Relaxed structures from a DFT study of interstitial Mn in GaSb (F-43m)

They can include metastable forms and reference structures, such as a clean host or a free molecule. Learned potentials proposed many of the starting structures, and made any amorphous part.

A periodic cell (Ga27MnSb27, atomic moments summing to 3 μB), relaxed in r2SCAN+rVV10 with forces of up to 0.17 eV/Å left:
55
Lattice="9.157 0 -9.157 0 9.157 -9.157 9.157 9.157 0" pbc="T T T"
Ga 15.259 15.303 -18.268
Ga 9.189 9.192 -18.244
Sb 10.713 10.722 -16.727
Sb 13.727 13.78 -16.746
Sb 16.779 16.837 -16.742
Ga 9.179 6.175 -15.221
Ga 12.228 9.204 -15.195
Ga 9.18 12.224 -15.19
Ga 15.266 12.277 -15.2
Sb 13.67 16.842 -13.759
Sb 10.702 7.677 -13.672
Sb 7.619 10.724 -13.691
Sb 13.745 10.741 -13.678
Sb 10.696 13.783 -13.682
Sb 16.809 13.805 -13.682
Ga 12.217 6.123 -12.16
Ga 6.081 6.3 -12.197
Ga 3.07 9.202 -12.162
Ga 9.163 9.231 -12.182
Ga 9.165 15.312 -12.163
Ga 15.254 9.213 -12.149
Ga 12.241 12.28 -12.145
Sb 4.62 10.707 -10.651
Ga 7.737 4.588 -10.567
Sb 10.717 4.56 -10.624
Sb 7.685 7.709 -10.607
Sb 13.725 7.668 -10.632
Sb 10.697 10.734 -10.639
Sb 16.789 10.717 -10.598
Sb 7.641 13.785 -10.634
Sb 13.773 13.8 -10.603
Sb 10.7 16.832 -10.635
Mn 9.123 6.052 -9.199
Ga 3.064 6.165 -9.089
Ga 12.144 9.142 -9.105
Ga 6.116 9.213 -9.1
Ga 3.09 12.209 -9.126
Ga 9.162 12.251 -9.111
Ga 6.043 3.032 -8.964
Sb 10.557 7.582 -7.661
Sb 7.695 4.603 -7.559
Sb 4.597 7.685 -7.569
Sb 7.636 10.739 -7.57
Sb 10.682 13.79 -7.59
Sb 13.626 10.657 -7.535
Ga 6.094 0.048 -6.056
Ga 6.138 6.154 -6.064
Ga 12.149 6.164 -6.12
Ga 9.162 9.169 -6.09
Ga 3.055 3.128 -6.045
Sb 10.73 10.663 -4.606
Sb 4.607 4.636 -4.539
Sb 7.633 7.69 -4.518
Ga 0.104 3.017 -3.082
Ga 6.117 3.107 -3.009

A periodic cell (Ga27MnSb27, atomic moments summing to 3 μB), relaxed in r2SCAN+rVV10 with forces of up to 0.15 eV/Å left:
55
Lattice="9.157 0 -9.157 0 9.157 -9.157 9.157 9.157 0" pbc="T T T"
Ga 15.259 15.297 -18.264
Ga 9.186 9.191 -18.245
Sb 10.716 10.713 -16.725
Sb 13.724 13.775 -16.745
Sb 16.777 16.835 -16.741
Ga 9.179 6.176 -15.221
Ga 12.232 9.199 -15.189
Ga 9.184 12.221 -15.191
Ga 15.263 12.274 -15.198
Sb 13.663 16.85 -13.768
Sb 10.702 7.674 -13.669
Sb 7.619 10.722 -13.693
Sb 13.749 10.736 -13.671
Sb 10.698 13.778 -13.68
Sb 16.808 13.807 -13.683
Ga 12.215 6.119 -12.155
Ga 6.072 6.316 -12.201
Ga 3.067 9.203 -12.162
Ga 9.168 9.235 -12.184
Ga 6.116 12.259 -12.166
Ga 9.168 15.305 -12.159
Ga 15.257 9.208 -12.14
Ga 12.243 12.277 -12.14
Sb 4.619 10.705 -10.65
Ga 7.731 4.634 -10.611
Sb 10.712 4.556 -10.623
Sb 7.689 7.716 -10.607
Sb 13.725 7.662 -10.628
Sb 10.698 10.733 -10.634
Sb 16.792 10.718 -10.601
Sb 7.639 13.78 -10.633
Sb 13.773 13.806 -10.604
Sb 10.698 16.832 -10.635
Mn 9.125 6.058 -9.2
Ga 3.063 6.166 -9.087
Ga 12.147 9.14 -9.1
Ga 6.113 9.212 -9.098
Ga 3.087 12.205 -9.126
Ga 9.162 12.249 -9.107
Ga 6.059 3.04 -8.974
Sb 10.554 7.584 -7.658
Sb 7.7 4.604 -7.559
Sb 4.598 7.681 -7.566
Sb 7.636 10.737 -7.566
Sb 10.681 13.791 -7.589
Sb 13.631 10.668 -7.547
Ga 6.09 0.055 -6.064
Ga 6.141 6.15 -6.061
Ga 12.146 6.161 -6.122
Ga 9.159 9.167 -6.083
Ga 3.055 3.127 -6.049
Sb 10.73 10.665 -4.608
Sb 4.605 4.632 -4.538
Sb 7.634 7.684 -4.511
Ga 0.1 3.01 -3.08

A periodic cell (Ga64MnSb64, atomic moments summing to 3.2 μB), relaxed in r2SCAN+rVV10:
129
Lattice="-12.2093 0 12.2093 0 12.2093 12.2093 -12.2093 12.2093 0" pbc="T T T"
Ga -0.009 0.012 0.008
Ga -6.101 6.095 0.008
Ga -3.042 0.012 3.044
Ga -6.105 3.06 3.046
Ga -3.056 6.099 3.055
Ga -6.112 9.156 3.053
Ga -9.163 12.218 3.059
Sb -4.58 4.576 4.58
Sb -7.634 7.629 4.581
Sb -10.688 10.686 4.575
Sb -13.734 13.747 4.576
Ga -6.08 0.038 6.079
Ga -9.157 3.053 6.106
Ga -3.046 3.06 6.106
Ga -6.105 6.101 6.104
Ga -0.012 6.094 6.1
Ga -15.246 9.173 6.072
Ga -9.161 9.158 6.101
Ga -3.055 9.155 6.11
Ga -12.203 12.219 6.099
Ga -6.104 12.204 6.104
Sb -7.631 4.579 7.631
Sb -10.681 7.629 7.628
Sb -4.581 7.629 7.633
Sb -13.728 10.689 7.622
Sb -7.631 10.681 7.631
Sb -10.674 13.744 7.632
Sb -16.782 13.752 7.624
Sb -13.742 16.795 7.635
Ga -15.294 12.176 9.139
Ga -12.242 15.233 9.148
Ga -9.185 0.04 9.181
Ga -12.215 3.06 9.158
Ga -6.107 3.051 9.155
Ga -15.25 6.094 9.163
Ga -9.157 6.102 9.157
Ga -3.055 6.107 9.162
Ga -12.209 9.156 9.15
Ga -6.102 9.158 9.16
Ga -9.158 12.206 9.157
Ga -3.06 12.216 9.16
Ga -12.223 21.379 9.186
Ga -9.259 18.299 9.25
Sb -16.829 10.629 10.643
Sb -10.681 4.577 10.682
Sb -13.727 7.629 10.682
Sb -7.628 7.629 10.681
Sb -10.685 10.682 10.685
Sb -4.575 10.685 10.687
Sb -13.766 13.701 10.676
Sb -7.632 13.744 10.672
Sb -19.847 13.752 10.69
Sb -10.724 16.732 10.718
Sb -16.791 16.787 10.682
Sb -13.741 19.845 10.689
Ga -15.262 3.058 12.21
Ga -9.158 3.06 12.216
Ga -12.206 6.099 12.208
Ga -6.1 6.107 12.209
Ga -15.275 9.147 12.196
Ga -9.151 9.155 12.208
Ga -18.332 12.177 12.178
Ga -12.216 12.2 12.211
Ga -6.101 12.216 12.203
Ga -15.271 15.247 12.204
Ga -9.151 15.236 12.234
Ga -12.224 18.314 12.218
Ga -15.259 21.364 12.211
Ga -9.191 21.382 12.225
Sb -13.735 4.583 13.736
Sb -16.791 7.629 13.742
Sb -10.681 7.631 13.729
Sb -19.85 10.688 13.743
Sb -13.738 10.668 13.732
Sb -7.623 10.686 13.731
Sb -22.896 13.745 13.737
Sb -16.798 13.702 13.709
Sb -4.577 13.744 13.734
Sb -19.838 16.795 13.729
Sb -13.737 16.773 13.734
Sb -7.636 16.793 13.739
Sb -16.78 19.843 13.729
Sb -10.694 19.843 13.739
Sb -13.736 22.894 13.735
Sb -10.678 13.705 13.757
Ga -18.323 15.236 15.232
Ga -15.252 18.314 15.249
Ga -18.28 21.379 15.247
Ga -12.207 3.061 15.263
Ga -9.161 6.096 15.251
Ga -12.203 9.147 15.27
Ga -15.26 12.2 15.253
Ga -9.144 12.179 15.287
Ga -12.206 15.247 15.266
Ga -9.164 18.317 15.262
Ga -12.213 21.366 15.26
Sb -16.75 16.731 16.748
Sb -19.807 19.833 16.732
Sb -13.744 7.629 16.79
Sb -10.649 10.632 16.822
Sb -16.786 10.682 16.785
Sb -19.838 13.743 16.797
Sb -13.714 13.703 16.792
Sb -7.628 13.751 16.779
Sb -22.891 16.801 16.789
Sb -10.683 16.787 16.788
Sb -13.733 19.842 16.779
Sb -16.779 22.912 16.778
Ga -18.214 18.296 18.216
Ga -12.185 12.178 18.326
Ga -15.235 15.236 18.32
Ga -21.36 15.29 18.319
Ga -12.21 18.316 18.309
Ga -21.308 21.346 18.369
Sb -13.742 10.686 19.848
Sb -16.798 13.744 19.837
Sb -10.694 13.751 19.841
Sb -13.731 16.793 19.837
Sb -19.844 16.873 19.836
Mn -19.848 19.804 19.829
Sb -16.729 19.833 19.806
Sb -19.845 23.016 19.837
Sb -22.95 19.836 19.865
Ga -18.38 21.337 21.3
Ga -18.322 15.293 21.355
Sb -13.738 13.744 22.893
Sb -16.788 16.797 22.892
Sb -19.878 19.834 22.947
Sb -22.903 22.911 22.9

A periodic cell (Ga64MnSb64, charge +1, atomic moments summing to 3.8 μB), relaxed in r2SCAN+rVV10:
129
Lattice="-12.2093 0 12.2093 0 12.2093 12.2093 -12.2093 12.2093 0" pbc="T T T"
Ga -0.004 0.012 0.009
Ga -3.042 3.046 0.011
Ga -6.08 6.084 0.014
Ga -9.182 9.183 0.019
Ga -3.042 0.013 3.046
Ga -0.006 3.047 3.046
Ga -6.096 3.063 3.049
Ga -9.153 6.109 3.052
Ga -3.05 6.104 3.056
Ga -12.21 9.164 3.052
Ga -6.104 9.158 3.053
Ga -9.163 12.209 3.057
Sb -4.576 4.584 4.581
Sb -7.629 7.634 4.577
Sb -10.681 10.68 4.581
Sb -13.732 13.739 4.583
Ga -6.069 0.046 6.067
Ga -9.154 3.064 6.105
Ga -3.043 3.065 6.102
Ga -12.21 6.108 6.108
Ga -6.103 6.111 6.106
Ga -15.239 9.184 6.079
Ga -9.154 9.159 6.108
Ga -12.206 12.21 6.1
Ga -9.168 15.264 6.096
Sb -7.629 4.585 7.631
Sb -10.684 7.634 7.632
Sb -4.573 7.634 7.631
Sb -13.731 10.689 7.632
Sb -7.628 10.688 7.631
Sb -10.681 13.735 7.627
Sb -16.778 13.753 7.633
Sb -13.729 16.798 7.628
Ga -15.273 12.203 9.149
Ga -12.231 15.239 9.141
Ga -9.191 0.046 9.188
Ga -12.212 3.062 9.166
Ga -6.103 3.064 9.157
Ga -15.244 6.08 9.184
Ga -9.155 6.111 9.158
Ga -3.051 6.109 9.157
Ga -12.209 9.159 9.158
Ga -6.106 9.158 9.156
Ga -9.155 12.212 9.157
Ga -3.051 12.209 9.165
Ga -9.21 18.264 9.248
Sb -10.681 4.585 10.683
Sb -13.732 7.632 10.687
Sb -7.629 7.634 10.688
Sb -16.808 10.667 10.665
Sb -10.677 10.682 10.681
Sb -4.578 10.679 10.682
Sb -13.746 13.723 10.686
Sb -7.623 13.735 10.682
Sb -19.836 13.753 10.692
Sb -10.73 16.738 10.722
Sb -16.787 16.797 10.685
Sb -13.735 19.845 10.682
Ga -9.162 3.065 12.215
Ga -12.207 6.104 12.211
Ga -6.106 6.109 12.214
Ga -15.271 9.15 12.2
Ga -9.154 9.159 12.213
Ga -3.05 9.165 12.212
Ga -18.32 12.206 12.202
Ga -12.21 12.202 12.206
Ga -6.096 12.209 12.209
Ga -9.142 15.244 12.223
Ga -15.266 15.262 12.205
Ga -12.223 18.326 12.221
Sb -13.733 4.584 13.738
Sb -16.783 7.632 13.738
Sb -10.679 7.629 13.736
Sb -19.838 10.688 13.739
Sb -13.744 10.68 13.727
Sb -7.625 10.683 13.736
Sb -22.887 13.739 13.738
Sb -16.782 13.725 13.727
Sb -10.691 13.731 13.734
Sb -4.579 13.737 13.735
Sb -19.843 16.795 13.742
Sb -13.735 16.778 13.734
Sb -7.627 16.788 13.734
Sb -16.788 19.845 13.736
Sb -10.687 19.841 13.74
Sb -13.734 22.897 13.735
Ga -12.222 9.143 15.247
Ga -18.327 15.241 15.241
Ga -15.248 18.326 15.247
Ga -9.17 6.097 15.269
Ga -15.265 12.203 15.262
Ga -9.144 12.219 15.252
Ga -12.205 15.265 15.265
Ga -18.305 21.378 15.268
Sb -16.747 16.742 16.743
Sb -13.733 7.629 16.79
Sb -16.79 10.683 16.791
Sb -10.712 10.709 16.758
Sb -19.844 13.737 16.787
Sb -13.735 13.733 16.778
Sb -7.631 13.754 16.775
Sb -22.898 16.78 16.783
Sb -10.682 16.795 16.787
Sb -19.838 19.838 16.806
Sb -13.729 19.841 16.782
Sb -16.778 22.905 16.777
Ga -15.261 9.158 18.313
Ga -9.176 9.259 18.301
Ga -18.315 12.214 18.314
Ga -12.219 12.219 18.325
Ga -15.247 15.245 18.328
Ga -24.411 18.308 18.303
Ga -18.216 18.269 18.27
Sb -13.736 10.683 19.843
Sb -16.788 13.734 19.846
Sb -10.693 13.754 19.837
Sb -19.844 16.805 19.837
Sb -13.734 16.787 19.843
Sb -22.878 19.839 19.844
Sb -16.718 19.826 19.823
Mn -19.826 19.856 19.849
Sb -19.85 23.009 19.827
Ga -18.339 21.377 21.337
Ga -12.207 9.171 21.377
Ga -18.306 15.267 21.374
Sb -13.734 13.737 22.892
Sb -16.779 16.774 22.902
Sb -22.9 22.905 22.899
Sb -19.861 19.824 22.95

A periodic cell (Ga64MnSb64, charge -1, atomic moments summing to 3.7 μB), relaxed in r2SCAN+rVV10 with forces of up to 0.14 eV/Å left:
129
Lattice="-12.2093 0 12.2093 0 12.2093 12.2093 -12.2093 12.2093 0" pbc="T T T"
Ga -4.441 4.758 1.663
Ga -6.135 9.158 3.046
Ga -12.196 15.231 3.038
Ga -9.158 12.202 3.054
Sb -4.589 4.575 4.636
Sb -7.647 7.611 4.571
Sb -10.691 10.679 4.578
Sb -13.745 13.731 4.569
Ga -6.135 6.095 6.123
Ga -9.164 9.147 6.098
Ga -12.219 12.212 6.098
Ga -6.11 12.19 6.093
Ga -15.28 15.234 6.117
Ga -9.175 15.261 6.092
Sb -7.648 4.566 7.64
Sb -10.687 7.623 7.629
Sb -4.582 7.627 7.622
Sb -13.737 10.679 7.623
Sb -7.638 10.675 7.628
Sb -16.796 13.713 7.641
Sb -10.689 13.732 7.625
Sb -13.742 16.785 7.612
Ga -3.059 6.097 9.143
Ga -6.106 9.148 9.149
Ga -6.121 15.238 9.12
Ga -12.226 15.261 9.139
Ga -9.161 6.099 9.158
Ga -12.219 9.148 9.154
Ga -15.262 12.202 9.157
Ga -9.164 12.206 9.153
Ga -3.052 12.195 9.15
Ga -18.318 15.253 9.158
Ga -9.146 18.303 9.167
Ga -12.21 21.354 9.152
Sb -10.677 4.567 10.67
Sb -13.744 7.612 10.669
Sb -7.632 7.627 10.682
Sb -16.791 10.684 10.67
Sb -10.687 10.674 10.678
Sb -4.582 10.675 10.676
Sb -19.843 13.726 10.681
Sb -13.736 13.732 10.68
Sb -7.637 13.728 10.68
Sb -16.79 16.784 10.678
Sb -10.699 16.78 10.667
Sb -13.744 19.832 10.675
Ga -18.309 6.115 12.222
Ga -12.195 6.095 12.184
Ga -6.109 6.098 12.208
Ga -9.167 9.147 12.21
Ga -15.271 9.157 12.184
Ga -3.057 9.151 12.204
Ga -18.317 12.202 12.208
Ga -12.225 12.188 12.207
Ga -6.116 12.191 12.202
Ga -9.203 15.237 12.195
Ga -21.368 15.254 12.207
Ga -15.268 15.254 12.205
Ga -12.218 18.308 12.202
Ga -9.16 21.358 12.207
Ga -12.203 24.401 12.206
Sb -13.675 4.571 13.728
Sb -10.693 7.626 13.733
Sb -19.854 10.686 13.732
Sb -13.736 10.657 13.73
Sb -7.639 10.673 13.731
Sb -22.881 13.713 13.728
Sb -16.791 13.728 13.733
Sb -10.698 13.706 13.732
Sb -4.585 13.712 13.727
Sb -19.845 16.784 13.735
Sb -13.741 16.781 13.731
Sb -7.697 16.766 13.727
Sb -16.792 19.835 13.732
Sb -10.697 19.837 13.73
Sb -13.742 22.887 13.73
Sb -16.746 7.687 13.78
Ga -15.277 12.177 15.25
Ga -9.172 6.098 15.258
Ga -12.2 9.16 15.283
Ga -6.112 9.151 15.259
Ga -9.165 12.194 15.263
Ga -3.06 12.197 15.258
Ga -12.224 15.241 15.254
Ga -6.145 15.238 15.299
Ga -18.32 15.254 15.258
Ga -15.267 18.309 15.259
Ga -9.196 18.301 15.264
Ga -12.216 21.366 15.257
Mn -15.161 6.143 15.357
Sb -13.68 7.678 16.846
Sb -16.797 10.658 16.789
Sb -10.675 10.683 16.789
Sb -19.844 13.732 16.788
Sb -13.75 13.71 16.774
Sb -7.659 13.7 16.806
Sb -22.908 16.783 16.781
Sb -16.792 16.781 16.783
Sb -10.704 16.768 16.788
Sb -19.847 19.832 16.78
Sb -13.74 19.838 16.783
Sb -16.793 22.884 16.782
Ga -15.243 9.161 18.325
Ga -12.215 12.201 18.311
Ga -15.271 15.242 18.303
Ga -9.169 15.251 18.317
Ga -24.403 18.33 18.329
Ga -18.322 18.309 18.308
Ga -12.216 18.307 18.311
Ga -21.373 21.354 18.316
Ga -15.269 21.366 18.31
Ga -18.32 24.401 18.32
Sb -13.735 10.683 19.848
Sb -16.792 13.709 19.827
Sb -10.687 13.725 19.837
Sb -19.852 16.778 19.825
Sb -13.736 16.768 19.823
Sb -16.793 19.837 19.826
Sb -19.844 22.878 19.84
Sb -22.873 19.825 19.861
Ga -15.263 18.302 21.332
Ga -12.209 15.251 21.358
Ga -18.318 21.358 21.365
Ga -21.37 24.408 21.365
Sb -16.796 16.769 22.834
Sb -13.718 13.699 22.866
Sb -19.844 19.837 22.889
Sb -22.893 22.877 22.889
Ga -15.223 15.238 24.381

A periodic cell (Ga64MnSb64, atomic moments summing to 3.3 μB), relaxed in r2SCAN+rVV10:
129
Lattice="-12.2093 0 12.2093 0 12.2093 12.2093 -12.2093 12.2093 0" pbc="T T T"
Ga -0.009 0.011 0.006
Ga -3.05 3.056 0.005
Ga -6.093 6.094 0.011
Ga -9.174 9.178 0.008
Ga -3.046 0.014 3.044
Ga -6.106 3.061 3.05
Ga -0.007 3.056 3.047
Ga -9.158 6.109 3.057
Ga -3.059 6.104 3.056
Ga -12.21 9.16 3.052
Ga -6.109 9.157 3.055
Ga -9.165 12.217 3.06
Sb -4.581 4.577 4.578
Sb -7.631 7.629 4.581
Sb -10.684 10.682 4.578
Sb -13.736 13.74 4.577
Ga -6.08 0.038 6.074
Ga -9.156 3.058 6.107
Ga -3.054 3.06 6.104
Ga -12.206 6.108 6.105
Ga -6.106 6.105 6.105
Ga -0.014 6.094 6.09
Ga -15.249 9.181 6.087
Ga -9.158 9.159 6.105
Ga -3.057 9.157 6.109
Ga -12.207 12.218 6.101
Ga -6.106 12.209 6.106
Sb -7.632 4.582 7.63
Sb -10.681 7.63 7.63
Sb -4.582 7.63 7.63
Sb -13.728 10.687 7.628
Sb -7.631 10.681 7.631
Sb -16.784 13.743 7.631
Sb -10.674 13.738 7.625
Sb -13.742 16.79 7.63
Ga -15.282 12.189 9.149
Ga -12.239 15.234 9.141
Ga -9.187 0.04 9.183
Ga -12.213 3.059 9.16
Ga -6.109 3.058 9.154
Ga -15.248 6.093 9.176
Ga -9.16 6.106 9.159
Ga -3.059 6.109 9.157
Ga -12.208 9.157 9.155
Ga -6.106 9.159 9.158
Ga -0.011 9.179 9.172
Ga -9.158 12.211 9.158
Ga -3.061 12.216 9.163
Ga -9.247 18.284 9.244
Sb -10.683 4.577 10.682
Sb -13.728 7.631 10.684
Sb -7.631 7.63 10.68
Sb -16.807 10.642 10.663
Sb -10.683 10.682 10.682
Sb -4.58 10.683 10.683
Sb -19.838 13.745 10.688
Sb -13.753 13.711 10.682
Sb -7.625 13.739 10.672
Sb -10.728 16.722 10.724
Sb -16.788 16.786 10.681
Sb -13.737 19.839 10.682
Ga -9.162 3.059 12.212
Ga -12.21 6.104 12.209
Ga -6.106 6.108 12.205
Ga -15.267 9.143 12.21
Ga -9.156 9.158 12.207
Ga -3.054 9.161 12.209
Ga -18.323 12.189 12.191
Ga -12.212 12.204 12.211
Ga -6.102 12.218 12.205
Ga -9.143 15.236 12.234
Ga -15.27 15.254 12.205
Ga -12.219 18.32 12.218
Sb -13.737 4.582 13.735
Sb -16.789 7.629 13.741
Sb -10.685 7.631 13.727
Sb -19.843 10.686 13.741
Sb -13.737 10.676 13.734
Sb -7.63 10.687 13.726
Sb -22.894 13.738 13.735
Sb -16.788 13.711 13.718
Sb -10.684 13.713 13.749
Sb -4.579 13.74 13.733
Sb -19.84 16.79 13.729
Sb -13.733 16.771 13.731
Sb -7.632 16.79 13.739
Sb -16.786 19.839 13.733
Sb -10.683 19.839 13.735
Sb -13.736 22.892 13.734
Ga -9.177 6.094 15.248
Ga -6.089 9.182 15.248
Ga -18.329 15.236 15.236
Ga -15.25 18.318 15.248
Ga -12.214 9.142 15.262
Ga -15.264 12.202 15.261
Ga -9.151 12.191 15.278
Ga -12.206 15.254 15.267
Sb -16.746 16.727 16.743
Sb -19.815 19.815 16.739
Sb -13.744 7.629 16.787
Sb -10.671 10.647 16.799
Sb -16.789 10.679 16.788
Sb -19.844 13.739 16.797
Sb -13.722 13.712 16.784
Sb -7.634 13.747 16.778
Sb -22.898 16.787 16.782
Sb -10.683 16.786 16.786
Sb -13.733 19.839 16.784
Sb -16.779 22.905 16.777
Ga -18.226 18.292 18.226
Ga -12.197 12.191 18.321
Ga -15.237 15.237 18.327
Ga -21.365 15.29 18.317
Ga -21.335 21.373 18.343
Sb -13.743 10.686 19.842
Sb -16.796 13.739 19.842
Sb -10.692 13.746 19.835
Sb -19.838 16.849 19.836
Sb -13.73 16.789 19.839
Mn -19.844 19.811 19.829
Sb -16.739 19.814 19.813
Sb -19.841 23.003 19.836
Sb -22.932 19.814 19.861
Ga -18.35 21.367 21.325
Ga -18.318 15.29 21.362
Sb -13.737 13.739 22.892
Sb -16.784 16.787 22.896
Sb -19.863 19.814 22.928
Sb -22.899 22.904 22.897

A periodic cell (Ga64MnSb64, charge +2, atomic moments summing to 4.5 μB), relaxed in r2SCAN+rVV10 with forces of up to 0.19 eV/Å left:
129
Lattice="-12.2093 0 12.2093 0 12.2093 12.2093 -12.2093 12.2093 0" pbc="T T T"
Ga -9.171 12.219 3.073
Ga -12.192 15.24 3.074
Mn -4.581 7.539 4.537
Sb -4.58 4.545 4.578
Sb -7.657 7.63 4.579
Sb -10.691 10.678 4.575
Sb -13.737 13.724 4.575
Ga -9.175 9.181 6.133
Ga -12.21 12.206 6.113
Ga -6.132 12.229 6.131
Ga -15.234 15.241 6.134
Ga -9.157 15.261 6.112
Ga -12.195 18.285 6.13
Ga -6.172 6.045 6.178
Sb -10.692 7.625 7.631
Sb -13.737 10.679 7.628
Sb -7.639 10.691 7.641
Sb -16.79 13.724 7.63
Sb -10.682 13.732 7.629
Sb -13.722 16.772 7.646
Sb -7.678 4.525 7.674
Sb -4.58 7.628 7.659
Ga -9.172 6.121 9.172
Ga -12.212 9.164 9.157
Ga -6.13 9.179 9.177
Ga -15.252 12.204 9.156
Ga -9.168 12.215 9.169
Ga -3.073 12.217 9.169
Ga -18.293 15.242 9.175
Ga -12.197 15.243 9.172
Ga -6.113 15.262 9.156
Ga -15.237 18.285 9.174
Ga -9.156 18.303 9.155
Ga -12.199 21.344 9.17
Sb -10.682 4.57 10.681
Sb -13.738 7.625 10.676
Sb -7.631 7.625 10.692
Sb -16.792 10.679 10.676
Sb -10.683 10.677 10.683
Sb -4.575 10.678 10.691
Sb -19.845 13.732 10.685
Sb -13.738 13.73 10.685
Sb -7.628 13.732 10.682
Sb -16.791 16.787 10.692
Sb -10.683 16.788 10.683
Sb -13.738 19.84 10.692
Ga -12.193 6.123 12.192
Ga -15.237 9.18 12.194
Ga -9.157 9.162 12.212
Ga -18.295 12.22 12.198
Ga -12.201 12.214 12.201
Ga -6.113 12.205 12.21
Ga -9.173 15.244 12.197
Ga -3.076 15.238 12.188
Ga -21.363 15.264 12.212
Ga -15.255 15.26 12.211
Ga -18.313 18.315 12.219
Ga -12.211 18.305 12.212
Ga -6.132 18.285 12.194
Ga -9.175 21.343 12.192
Ga -15.265 21.362 12.22
Ga -12.212 24.416 12.212
Sb -13.685 4.52 13.681
Sb -16.79 7.629 13.711
Sb -10.677 7.625 13.737
Sb -19.884 10.719 13.692
Sb -13.728 10.691 13.729
Sb -7.628 10.678 13.736
Sb -22.889 13.732 13.73
Sb -16.792 13.742 13.737
Sb -10.686 13.731 13.738
Sb -4.576 13.724 13.736
Sb -19.841 16.786 13.735
Sb -13.738 16.788 13.737
Sb -7.647 16.772 13.722
Sb -16.788 19.838 13.74
Sb -10.691 19.841 13.738
Sb -13.735 22.892 13.735
Ga -15.183 6.031 15.186
Ga -18.372 9.227 15.213
Ga -12.195 9.178 15.237
Ga -15.239 12.227 15.239
Ga -6.135 15.242 15.233
Ga -9.174 18.287 15.238
Ga -9.157 12.204 15.252
Ga -18.312 15.272 15.265
Ga -12.212 15.262 15.254
Ga -21.357 18.316 15.264
Ga -15.262 18.313 15.262
Ga -18.314 21.363 15.262
Ga -12.22 21.362 15.265
Ga -15.265 24.407 15.265
Sb -13.713 7.627 16.789
Sb -16.791 10.715 16.789
Sb -10.677 10.679 16.791
Sb -19.839 13.743 16.783
Sb -13.738 13.742 16.791
Sb -7.63 13.723 16.789
Sb -22.884 16.787 16.783
Sb -16.788 16.792 16.787
Sb -10.692 16.788 16.791
Sb -19.835 19.837 16.788
Sb -13.741 19.838 16.788
Sb -16.788 22.884 16.787
Ga -12.201 12.218 18.295
Ga -9.177 15.24 18.29
Ga -15.265 15.272 18.312
Ga -18.314 18.313 18.314
Ga -12.219 18.316 18.312
Ga -21.357 21.361 18.311
Ga -15.262 21.364 18.314
Ga -18.311 24.408 18.311
Ga -15.223 9.212 18.364
Sb -16.784 13.743 19.839
Sb -10.687 13.73 19.844
Sb -19.839 16.787 19.837
Sb -13.735 16.787 19.84
Sb -22.885 19.841 19.837
Sb -16.788 19.838 19.834
Sb -19.84 22.891 19.839
Sb -13.702 10.713 19.875
Ga -12.213 15.264 21.361
Ga -15.265 18.316 21.356
Ga -18.312 21.362 21.356
Ga -21.363 24.415 21.362
Sb -13.73 13.73 22.887
Sb -16.785 16.788 22.884
Sb -19.837 19.84 22.885
Sb -22.895 22.896 22.89
